Calculated properties

Pd2AuIn4 in C2/m, No. 12 by vdW-DF3-opt1 => volume per atom 21.4 Å³ per atom
Ba2Sr2Se3Te in I4/mmm, at 2 GPa by HSE => volume per atom 34.1 Å³ per atom
Li2RhGa in F-43m, -1.2% biaxial strain in the (001) plane by GGA-PBEsol => volume per atom 13.0 Å³ per atom [expt.: unstrained Li2RhGa (F-43m): volume = 13.72 Å³/atom (diffraction)]
Ru2VO6 in P42/mnm, No. 136 by GGA-PBEsol => volume per atom 10.0 Å³ per atom